Simulation summary

Within HSE06, the tetragonal hafnium titanate(100) surface [I4̄m2] (terminated by HfTiO₄ over HfTiO₄, from the bulk band edges) is found to have an ionization potential (IP) of 7.57 eV.
the rhombohedral TlPrTe₂(101̄4) surface [R3̄m] (terminated by Te over TlPr, from the bulk band edges) was studied in HSE06 (remark: 4f levels left out), where its ionization potential (IP) equals 4.19 eV.
the rhombohedral HgGa₄As₄Se(112̄0) surface [R3m] (terminated by HgGa₄As₄Se over HgGa₄As₄Se, from the bulk band edges) was studied in HSE06, where its ionization potential (IP) equals 5.34 eV.
The (151) surface of Ba4In2O7 [Cmcm] (ending in half a plane of Ba over InO2, from the bulk band edges) was studied in HSE06, where its ionization potential (IP) equals 3.55 eV.
The (10-1) surface of YIrO4 [P21/c] (ending in half a plane of O over half a plane of O and O, from the bulk band edges) was studied in HSE06, where its ionization potential (IP) equals 6.15 eV.
The (110) surface of PdP2 [C2/c] (ending in P over P and Pd, from the bulk band edges) was studied in HSE06, where its ionization potential (IP) equals 5.62 eV.
The (110) surface of Ca3Al2P4 [C2/c] (ending in AlP over Ca, from the bulk band edges) was studied in HSE06, where its ionization potential (IP) equals 4.30 eV.
Within HSE06, the (102) surface of TeF4 [P212121] (ending in F over half a plane of F, TeF3 (out of Te2F3), F, F, Te2F2 (out of Te2F3), F, half a plane of F and F, from the bulk band edges) is found to have an ionization potential (IP) of 9.19 eV.
Within r2SCAN, the (101) surface of Sr3Cu2Fe2O5S2 [I4/mmm] (ending in S over Cu, from the bulk band edges) is found to have an ionization potential (IP) of 3.44 eV.
the rhombohedral zirconium diselenide(0001) surface [R3̄m] (terminated by Se over Zr, from the bulk band edges) was studied in r2SCAN+rVV10, where its ionization potential (IP) equals 5.93 eV. In the lab, ZrSe2 (P-3m1) shows an ionisation energy of 6.12 eV (single crystal, (001) face, photoemission).
Within r2SCAN, the tetragonal MgZnSi₂P₄(110) surface [I4̄] (terminated by P over MgSi, from the bulk band edges) is found to have an ionization potential (IP) of 5.39 eV.
the orthorhombic BaCaMgSbAs(100) surface [Cmc2₁] (terminated by BaCaMgSbAs over BaCaMgSbAs, from the bulk band edges) was studied in r2SCAN+rVV10, where its ionization potential (IP) equals 3.83 eV.
Within r2SCAN, the (102) surface of LaCuOTe [P4/nmm] (ending in CuO over Te, from the bulk band edges) is found to have an ionization potential (IP) of 3.90 eV.
the tetragonal Ba₃TiS₅(101) surface [I4/mcm] (terminated by half a plane of S over Ba, from the bulk band edges) was studied in r2SCAN+rVV10, where its ionization potential (IP) equals 5.24 eV.
Within HSE06, the (001) surface of YRuO4 [P21/c] (ending in RuO over O, from the bulk band edges) is found to have an ionization potential (IP) of 7.03 eV.
Within HSE06, the (010) surface of KDy(SO4)2·H2O [P21/c] (ending in OH over OH and O, from the bulk band edges) (remark: 4f levels left out) is found to have an ionization potential (IP) of 8.83 eV.
the tetragonal indium monoxide(100) surface [I4/mmm] (terminated by InO over InO, from the bulk band edges) was studied in r2SCAN, where its ionization potential (IP) equals 4.97 eV.
the orthorhombic BaPbSi₂O₆(010) surface [Cmcm] (terminated by Ba over 4 O, from the bulk band edges) was studied in r2SCAN, where its ionization potential (IP) equals 4.70 eV.
the orthorhombic scandium(III) selenide(103) surface [Fddd] (terminated by Sc₂Se₃ over Sc₂Se₃, from the bulk band edges) was studied in r2SCAN, where its ionization potential (IP) equals 5.47 eV.
the hexagonal La₃MgAlS₇(101̄0) surface [P6₃] (terminated by S over S and La, from the bulk band edges) was studied in HSE06, where its ionization potential (IP) equals 6.49 eV.
the trigonal thallium aluminum sulfate(011̄2) surface [P3̄m1] (terminated by O over O, S, 2 O, O, TlAl, O and S, from the bulk band edges) was studied in HSE06, where its ionization potential (IP) equals 8.57 eV.
the monoclinic CaBiO₃(001) surface [P2₁/c] (terminated by O over O and 2 Bi, from the bulk band edges) was studied in HSE06, where its ionization potential (IP) equals 5.16 eV.
the triclinic La₂W₂O₉(100) surface (terminated by O over La, from the bulk band edges) was studied in r2SCAN, where its ionization potential (IP) equals 6.65 eV.
the orthorhombic Sr₄AlRuO₈(101) surface [Cmmm] (terminated by Sr₄AlRuO₈ over Sr₄AlRuO₈, from the bulk band edges) was studied in HSE06, where its ionization potential (IP) equals 5.17 eV.
the tetragonal CuInSiTe₄(100) surface [I4̄] (terminated by half a plane of Te over half a plane of Te and CuInSi, from the bulk band edges) was studied in HSE06, where its ionization potential (IP) equals 5.77 eV.
the orthorhombic calcium borohydride diammoniate(001) surface [Pbcn] (terminated by H over H and N, from the bulk band edges) was studied in HSE06, where its ionization potential (IP) equals 6.95 eV.
Within r2SCAN, the orthorhombic mercury(II) hydroxide fluoride(001) surface [P2₁2₁2₁] (terminated by OHF over Hg, from the bulk band edges) is found to have an ionization potential (IP) of 6.53 eV.
Within HSE06, the orthorhombic SrSi₆N₈(110) surface [Imm2] (terminated by half a plane of Sr over N, from the bulk band edges) is found to have an ionization potential (IP) of 5.18 eV.
Within r2SCAN, the orthorhombic FeAl₂(111) surface [Fddd] (terminated by Al over Al and Fe, from the bulk band edges) is found to have an ionization potential (IP) of 4.32 eV.
The (101) surface of Cs2Bi2MnS5 [Pnma] (ending in S over Mn, from the bulk band edges) was studied in HSE06, where its ionization potential (IP) equals 5.08 eV.
the triclinic Ag₂Cu(NO₃)₄(011) surface [P1̄] (terminated by 2 O over O, from the bulk band edges) was studied in HSE06, where its ionization potential (IP) equals 7.68 eV.
Within r2SCAN, a (110) slab of orthorhombic Ca₂BiO₂(AsO₄) [Cmc2₁] (terminated by O over CaO, from the bulk band edges) is found to have an ionization potential (IP) of 5.60 eV.